Computed values

Calculations on tetragonal SnWS₄ (P-4m2) (with the lattice vectors of TiSnS₄) with DFT-r2SCAN yield a density of states within about 0.4 eV of the Fermi energy of 0.314 states/eV per atom.

Calculations on monoclinic Sn₃TiTeSe₇ (Cm) with r2SCAN+D3(BJ) yield a density of states within about 0.4 eV of the Fermi energy of 0.290 states/eV per atom.

Calculations on orthorhombic TaMoWReSe₈ (Pmm2) with r2SCAN+D3(BJ) yield a density of states within about 0.4 eV of the Fermi energy of 0.394 states/eV per atom.

With rSCAN, we obtain for tetragonal CrRh₂In (I4/mmm) a density of states within about 0.4 eV of the Fermi energy of 0.711 states/eV per atom and a largest on-site spin moment of 2.800 μB.

With DFT-r2SCAN, we obtain for Ca2LaAg2Ga7 (R-3m) a density of states within about 0.4 eV of the Fermi energy of 0.351 states/eV per atom.

With rev-vdW-DF2, we obtain for HfZr2MoTe8 (C2/m) a density of states within about 0.4 eV of the Fermi energy of 0.553 states/eV per atom.

Calculations on rhombohedral Ta₃Nb₄C₂N₅ (R3m) (pressure: 12 GPa) with DFT-PBEsol yield a density of states within about 0.4 eV of the Fermi energy of 0.379 states/eV per atom.

Measurements on unstrained Co (P63/mmc) find an ordered moment of 1.71 μB (powder, for Co). Calculations on cubic Co (P4₁32) (under biaxial strain of -4.5% in the (110) plane) with DFT-HSE06 yield a density of states within about 0.4 eV of the Fermi energy of 0.325 states/eV per atom, a degree of spin polarisation around EF of -42.90 % and a largest on-site spin moment of 2.041 μB.

With DFT-r2SCAN, we obtain for monoclinic ordered Hf₁.₅Zr₀.₅O (C2/m) a density of states within about 0.4 eV of the Fermi energy of 0.352 states/eV per atom.

Calculations on orthorhombic MnFe₈Pd₂Ni (Pmm2) (-1.2% uniaxial strain parallel to [001]) with DFT-PBEsol (remark: doubtful) yield a density of states within about 0.4 eV of the Fermi energy of 1.125 states/eV per atom, a degree of spin polarisation around EF of -21.34 %, a largest on-site spin moment of 2.652 μB, an energy difference ΔE with respect to the unstrained lattice of 0.780 meV per atom and a uniaxial stress (tension positive) of -1.659 GPa.

Calculations on monoclinic SrSn₂ (C2/m) with DFT-HSE06 yield a density of states within about 0.4 eV of the Fermi energy of 0.098 states/eV per atom.

Calculations on PtSSe (R-3m) (R-3m order with 38% unlike pairs) with GFN1-xTB (tight binding) yield a density of states within about 0.4 eV of the Fermi energy of 0.199 states/eV per atom.

With DFT-HSE06, we obtain for orthorhombic In₃Al₃PSb₅ (Pmm2) a density of states within about 0.4 eV of the Fermi energy of 0.327 states/eV per atom.

With DFT-PBEsol, we obtain for monoclinic CrTi₂NbN₄ (Cm) (parallel spin configuration) a density of states within about 0.4 eV of the Fermi energy of 0.441 states/eV per atom, a degree of spin polarisation around EF of 1.47 % and a largest on-site spin moment of 1.785 μB.

Calculations on tetragonal CrCoPt₆ (P4mm) (under biaxial strain of +1% in the (001) plane) with r2SCAN+rVV10 yield a density of states within about 0.4 eV of the Fermi energy of 0.998 states/eV per atom and a largest on-site spin moment of 3.253 μB.

Calculations on MnNb2S4Se2 (P3m1) (spins ferromagnetic) with r2SCAN+rVV10 yield a density of states within about 0.4 eV of the Fermi energy of 0.554 states/eV per atom, a degree of spin polarisation around EF of 15.86 % and a largest on-site spin moment of 3.386 μB.

With DFT-PBEsol, we obtain for orthorhombic Cr₃Pt₁₃ (Amm2) (remark: not the ground state) a density of states within about 0.4 eV of the Fermi energy of 1.138 states/eV per atom and a degree of spin polarisation around EF of 40.61 %.

With MS-B86bl, we obtain for trigonal Ti₂Pt₃S₅Se₅ (P3m1) a density of states within about 0.4 eV of the Fermi energy of 0.230 states/eV per atom.

With r2SCAN+D3(BJ), we obtain for OsSb6O12 (R-3) a density of states within about 0.4 eV of the Fermi energy of 0.321 states/eV per atom.

With DFT-HSE06, we obtain for orthorhombic ZrRu₆Si₅ (Cmmm) a density of states within about 0.4 eV of the Fermi energy of 0.120 states/eV per atom.

Experimentally, FeCo (Pm-3m) has an ordered moment of 3.05 μB (ordered CsCl type, for Fe, approximate). With DFT-HSE06, we obtain for alpha′-FeCo a density of states within about 0.4 eV of the Fermi energy of 0.133 states/eV per atom, a degree of spin polarisation around EF of 71.83 % and a largest on-site spin moment of 3.339 μB.

In the lab, MnTe2 (pyrite, Pa-3) shows an ordered moment of 5 μB (for Mn). Calculations on MnTe2 (Fd-3m) with SCAN+rVV10 yield a density of states within about 0.4 eV of the Fermi energy of 0.391 states/eV per atom, a largest on-site spin moment of 3.681 μB and a ΔE relative to R-3m of 8.04 meV per atom.

Calculations on hexagonal Ba₅Ga₅Sn (P-6m2) with DFT-r2SCAN yield a density of states within about 0.4 eV of the Fermi energy of 0.355 states/eV per atom.

Calculations on La4Zn4Al3In (Pm) with HISS yield a density of states within about 0.4 eV of the Fermi energy of 0.413 states/eV per atom.

With OFR2, we obtain for rhombohedral NiGaF₆ (R-3) (spin-unpolarized) a density of states within about 0.4 eV of the Fermi energy of 0.596 states/eV per atom.

With WC, we obtain for In2Al6N5As3 (P3m1) a density of states within about 0.4 eV of the Fermi energy of 0.157 states/eV per atom.

Calculations on tetragonal HfNbF₆ (P4/mmm) (67% unlike-species pairs, P4/mmm ordering) with DFT-PBEsol yield a density of states within about 0.4 eV of the Fermi energy of 0.676 states/eV per atom and an energy relative to the Fm-3m ordering of -3.790 meV per atom.

With DFT (LDA), we obtain for monoclinic SnHg₅S₃Te₃ (Cm) a density of states within about 0.4 eV of the Fermi energy of 0.281 states/eV per atom.

With DFT-r2SCAN, we obtain for tetragonal Ca₄WSnO₈ (P4/mmm) a density of states within about 0.4 eV of the Fermi energy of 0.183 states/eV per atom.

When CrN (NaCl type) is measured, the ordered moment is 2.4 μB (for Cr, low temperature, neutron diffraction). With DFT-PBEsol, we obtain for tetragonal CrN (I4/mmm) a density of states within about 0.4 eV of the Fermi energy of 0.797 states/eV per atom and a largest on-site spin moment of 2.132 μB.

Calculations on FeCo2B (Pnma) (+0.5% biaxial strain in the (100) plane) with DFT-r2SCAN yield a density of states within about 0.4 eV of the Fermi energy of 0.676 states/eV per atom, a degree of spin polarisation around EF of -59.41 % and a largest on-site spin moment of 2.750 μB.

Calculations on trigonal Hf₃ZrSe₃Te₅ (P3m1) (pressure: 3 GPa) with N12-SX yield a density of states within about 0.4 eV of the Fermi energy of 0.155 states/eV per atom.